Computed values

Calculations on monoclinic Y3IrSn3 (C2/m, monoclinic) with r²SCAN yield a 4d-projected local density of states at the Fermi level per eV per yttrium atom of 0.86, a 5d-projected local density of states at the Fermi level per eV per iridium atom of 0.51, a 5s-projected local density of states at the Fermi level per eV per tin atom of 0.020 and a 5p-projected local density of states at the Fermi level per eV per tin atom of 0.34.

Experiment gives SrCoO3 (Pm-3m) a net moment of 0.5 μB/atom (on a bulk sample). Calculations on hexagonal strontium cobaltate with r²SCAN+U yield a magnetisation μ0M of 0.20 T.

Calculations on ScPd6In (P4/mmm) with r²SCAN yield an electron occupation of the 5p subshell per indium atom of 1.9 and an indium 5p band centre (filled states only, Fermi level at zero) of -3.67 eV.

Calculations on YInO3 (P63/mmc) with r²SCAN yield a ⟨V_Bader⟩(Y) of 12.7 Å^3, a ⟨V_Bader⟩(In) of 13.2 Å^3 and a ⟨V_Bader⟩(O) of 14.9 Å^3.